Simulation summary

Within LAK, RhPt [R-3m, #166] (-4.5% equibiaxial strain in (10-10)) is found to have a density of states within about 0.2 eV of the Fermi level of 1.335 states/eV per atom and a mean Fermi velocity of 4.891 10⁵ m/s. Within GW (G0W0@PBE), Ga3P2As [P3m1, #156] (at 8 GPa) is found to have a calculated smallest direct gap of 2.211 eV. A two-dimensional (2D) nanosheet of magnesium diiodide was studied in HSE06@PBE, where its calculated smallest direct gap equals 5.101 eV. Within DFT (PBE), Pt4Ge3 [C2/m, #12] is found to have a volume of 18 Å³ per atom. Li2BiNbO6 [Amm2, #38] (-1.5% [010] uniaxial strain) was studied in DFT (PBE) (remark: doubtful: the gap is so narrow that the bands may be inverted), where its mean electron effective mass equals 0.66 electron masses. Within DFT (PBEsol), ScInO3 [R3c] (-2% biaxial strain in the (0001) plane) is found to have a lattice constant a of 5.293 Å, a lattice constant c of 14.71 Å, a density of 5.798 g/cm³, a mean distance to the nearest neighbour of 2.049 Å, a shortest distance from O to its first shell of neighbours of 2.034 Å and a longest distance from O to its first shell of neighbours of 2.255 Å. Within PET-OMAD-S (machine-learned potential), Ni2Cu3Al3 [C2/m, #12] (+3% equibiaxial strain in (010)) is found to have an energy relative to the unstrained cell of 12.34 meV/atom and a mean in-plane stress, positive in tension of 4.888 GPa. Measurements on Nb3Br8 (R-3m) find a volume of 25.64 Å³/atom (diffraction). beta-triniobium octabromide was studied in DFT-LDA, where its volume equals 24 Å³ per atom. Ga2Al2P3As [R3m, #160] was studied in DFT (PBE), where its lattice constant a equals 3.934 Å, its lattice constant c equals 38.55 Å, its density equals 3.483 g/cm³ and its mean distance to the nearest neighbour equals 2.396 Å. Within DFT (PBE), Ba2YTaO6 [Fm-3m] (-1% uniaxial strain along [110]) is found to have a lowest optical phonon at the zone centre (negative if imaginary) of -92.16 cm⁻¹, a mean electronic relative permittivity of 4.609 and a long-wavelength refractive index (mean over directions) of 2.147. BaMgF2Cl2 [R-3m] was studied in DFT (PBE), where its density equals 3.252 g/cm³, its mean distance to the nearest neighbour equals 2.644 Å, its lattice constant a equals 3.853 Å, its lattice constant c equals 32.23 Å and its mean distance from the Mg site to its 6 nearest neighbours equals 2.325 Å. Within WC, Sr2ZrVO6 [P4/mmm, #123] is found to have a net magnetic moment of 0.1 μB per atom.